Simulation summary

We ran r²SCAN on zircon-type HoVO4 and found that its V/N is 13.1 Å3/atom. Experiment gives HoVO4 (I41/amd) a volume of 13.30 Å³/atom (diffraction).
When Fr3Mn2Cl8 (francium manganese chloride) [C2/m, monoclinic] is calculated with r2SCAN+U+rVV10, the V/N is 33.3 Å3/atom.